First-principles data

Q: What does r²SCAN give for TiTaNbN<sub>3</sub> (titanium tantalum niobium nitride) (Imm2, No. 44) (+2.4% equibiaxial strain in (010))?
A: The average volume per atom is 10.7 Å³/atom.

Task: estimate the LAK result for TiTaCSi (R3m, No. 160) (remark: doubtful: it includes the strain energy of another functional's geometry).
Answer: ΔH<sub>f</sub> -0.52 eV per atom

Task: estimate the GGA-PBEsol result for HfTiS4 (Pc).
Answer: calculated band-gap energy 0.44 eV

Q: What does GGA-PBEsol give for chalcopyrite MgSiAs<sub>2</sub>?
A: The second-order elastic constant C<sub>33</sub> is 68.02 GPa, the second-order elastic constant C<sub>44</sub> is 40.96 GPa, the Voigt-Reuss-Hill Poisson ratio ν<sub>VRH</sub> is 0.311, the polycrystalline longitudinal elastic wave velocity v<sub>l</sub> is 5.239 km/s, the polycrystalline shear wave velocity is 2.743 km/s and the Debye temperature derived from elastic moduli is 319.4 K.

Q: What does MACE-MPA-0+D3(BJ) (machine-learned potential) give for TaNbN<sub>2</sub> (tantalum niobium nitride) (Imm2, No. 44)?
A: The bulk modulus B is 385 GPa.

Task: estimate the PET-OMat-S (machine-learned potential) result for vacancy-ordered double perovskite Cs<sub>2</sub>SnI<sub>6</sub> (uniaxial [111] strain of -2.25%).
Answer: average volume per atom 48.3 Å³/atom
Experimentally, unstrained Cs2SnI6 (Fm-3m) has a volume of 43.67 Å³/atom (293 K, diffraction).

Task: estimate the PET-OMat-S (machine-learned potential) result for TiRuNiGa intermetallic (P4mm, No. 99).
Answer: second-order elastic constant C<sub>44</sub> 69.36 GPa, Voigt-Reuss-Hill Poisson ratio ν<sub>VRH</sub> 0.308, polycrystalline longitudinal elastic wave velocity v<sub>l</sub> 5.760 km/s, polycrystalline shear wave velocity 3.036 km/s and Debye temperature derived from elastic moduli 422.6 K

Task: estimate the PET-MAD-S 1.6 (machine-learned potential) result for Mg<sub>2</sub>PdAl intermetallic (F-43m, No. 216).
Answer: ΔH<sub>f</sub> -0.41 eV per atom

Task: estimate the GGA-PBE result for Nb<sub>3</sub>TiO<sub>8</sub> (niobium titanium oxide) (Cmmm, No. 65) (uniaxial [010] strain of -4.5%).
Answer: N(E) within ~0.4 eV of E<sub>F</sub> 0.625 states/eV per atom, energy difference ΔE with respect to the unstrained lattice 27.82 meV/atom and σ (uniaxial, tension positive) -15.69 GPa

Task: estimate the PET-OMat-S (machine-learned potential) result for Si<sub>3</sub>P<sub>4</sub> (P6<sub>3</sub>/m, No. 176).
Answer: ΔH<sub>f</sub> 0.07 eV per atom

Task: estimate the PW91 result for rock-salt ZrN.
Answer: electronic density of states at the Fermi level N(E<sub>F</sub>) 0.338 states/eV per atom and ⟨v<sub>F</sub>⟩ 10.23 10⁵ m/s

Task: estimate the GFN1-xTB (tight binding) result for GeSi<sub>3</sub>C<sub>4</sub> (P3m1, No. 156) (using the PbSi<sub>3</sub>C<sub>4</sub> cell parameters).
Answer: calculated band-gap energy 2.58 eV

Q: What does PET-OMat-S (machine-learned potential) give for a 2D form of NiO (nickel oxide) (biaxial in-plane strain ε = +2%) (remark: without LO-TO splitting)?
A: The highest-frequency Γ mode without LO–TO splitting is 452 cm⁻¹.

Q: What does revPBE give for AgInSn intermetallic (Cm, No. 8) (remark: doubtful)?
A: The ⟨v<sub>F</sub>⟩ is 10.11 10⁵ m/s.

Q: What does PBE+U give for perovskite DyCoO<sub>3</sub>?
A: The unit-cell parameter a is 5.467 Å, the cell length b is 7.410 Å and the c lattice constant is 5.165 Å.
In the lab, it shows a = 5.41, b = 7.397, c = 5.17 Å (diffraction, on the paper's own axes).

Task: estimate the TPSS result for Ti2CN (Pmm2).
Answer: calculated band-gap energy 0.00 eV

Task: estimate the GGA-PBE result for AlPb<sub>2</sub>TaO<sub>6</sub> (aluminum lead tantalum oxide) (Amm2, No. 38).
Answer: direction-averaged hole mass m<sub>h</sub> (harmonic mean) 0.506 mₑ, Voigt–Reuss–Hill shear modulus 58.41 GPa, Hill Young's modulus E<sub>H</sub> 154.3 GPa, Voigt-Reuss-Hill Poisson ratio ν<sub>VRH</sub> 0.321 and polycrystalline longitudinal elastic wave velocity v<sub>l</sub> 4.833 km/s

Q: What does GGA-PBE give for monoclinic HfO<sub>2</sub> (P2<sub>1</sub>/c, No. 14) (uniaxial [010] strain of +2%)?
A: The average volume per atom is 11.9 Å³/atom.
When unstrained HfO2 (P21/c) is measured, the volume is 11.53 Å³/atom (diffraction).

Task: estimate the LAK result for Hf<sub>2</sub>Ti<sub>2</sub>CN<sub>3</sub> (R3m, No. 160) (+2% equibiaxial strain in (0001)).
Answer: calculated band-gap energy 0.00 eV

Q: What does PET-OMAD-S (machine-learned potential) give for a sheet of Tl2ClI (+1.5% biaxial strain in its plane)?
A: The energy difference ΔE with respect to the unstrained lattice is 2.375 meV/atom and the average in-plane stress σ<sub>2D</sub> (+ tensile, − compressive) is 0.444 N/m.

Q: What does LDA give for PdNi<sub>2</sub> intermetallic (P-3m1, No. 164)?
A: The calculated band-gap energy is 0.00 eV.

Q: What does LDA give for Mg2Zn3O5 (R-3m) (-1% uniaxial strain along [11-20])?
A: The calculated smallest direct gap is 1.736 eV.
Measurements on Zn0.6Mg0.4O (alloy, wurtzite, P63mc) find an optical gap of 4.35 eV (film, 298 K, direct-gap plot, excitonic edge, barrier layer, optical transmittance).

Task: estimate the PET-OMAD-S (machine-learned potential) result for Cs2TlBiBr6 (P4/mmm) (P4/mmm order with 33% unlike pairs).
Answer: average volume per atom 40.5 Å³/atom

Task: estimate the GGA-PBEsol result for ZrMnCu2 (P4mm) (on the lattice of ZrTiCu2).
Answer: net spin moment 0.88 μ_B/atom

Task: estimate the GGA-PBEsol result for TaP (tantalum phosphide) (P-6m2, No. 187).
Answer: ρ 11.35 g/cc, nearest-neighbor distance averaged over all atoms 2.519 Å, unit-cell parameter a 3.285 Å, c lattice constant 3.317 Å and mean distance between the tantalum site and the 6 closest atoms 2.519 Å
In the lab, TaP (tetragonal, I41md) shows a density of 11.15 g/cm³ (theoretical density).

Q: What does GGA-PBEsol give for LiBiH<sub>6</sub> (lithium bismuth hydride) (R-3, No. 148)?
A: The ΔH<sub>f</sub> is 0.44 eV per atom.

Q: What does r²SCAN give for BaSnZr<sub>2</sub>O<sub>6</sub> (barium tin zirconium oxide) (Cmcm, No. 63)?
A: The direction-averaged hole mass m<sub>h</sub> (harmonic mean) is 0.694 mₑ.

Q: What does GFN1-xTB (tight binding) give for GeSi<sub>5</sub>N<sub>8</sub> (I-4, No. 82) (+0.8% equibiaxial strain in (001))?
A: The energy difference ΔE with respect to the unstrained lattice is 1.248 meV/atom and the avg. in-plane stress (+ = tension) is 2.349 GPa.

Q: What does GGA-PBE give for Hf2Ta3V2C7 (R3m) (+2.4% biaxial strain in the (0001) plane, other dimensions held)?
A: The N(E) within ~0.4 eV of E<sub>F</sub> is 0.354 states/eV per atom.

Task: estimate the r²SCAN result for La<sub>2</sub>Si<sub>2</sub>O<sub>7</sub> (P2<sub>1</sub>/m, No. 11) (+1.5% (001) biaxial strain, out-of-plane dimension fixed) (remark: doubtful: two programs disagree under PBEsol).
Answer: conduction-band effective mass 1.01 mₑ

Task: estimate the GGA-PBEsol result for KLaTi<sub>2</sub>O<sub>6</sub> (potassium lanthanum titanium oxide) (Pmm2, No. 25) (remark: doubtful: it includes the strain energy of another functional's geometry).
Answer: ΔH<sub>f</sub> -3.13 eV per atom

Task: estimate the HSE06@PBE result for PbCd<sub>2</sub>SeTe<sub>2</sub> (Imm2, No. 44) (at 6 GPa).
Answer: calculated band-gap energy 1.40 eV